When Li5CuCl6 (C2/m) is calculated with revPBE+D3, the computed Eg^dir is 2.762 eV. When GeSi2O6 (C2, no. 5) is calculated with LDA (remark: doubtful), the hole eff. mass (directional harmonic avg.) is 3.234 m0. Experiment gives unstrained Mg (hex, P63/mmc) a band gap of 0 eV (a metal, no gap). We ran PBEsol on hcp elemental magnesium (biaxially strained by +3% in the (10-10) plane, cell otherwise fixed) and found that its computed band gap is 0.00 eV. Measurements on In0.5Ga0.5N (alloy, wurtzite, P63mc) find a band gap of 1.75 eV (film, 295 K, optical absorption). We ran HSE06@PBE on InGaN2 (P-4m2, no. 115) and found that its computed Eg^dir is 1.138 eV.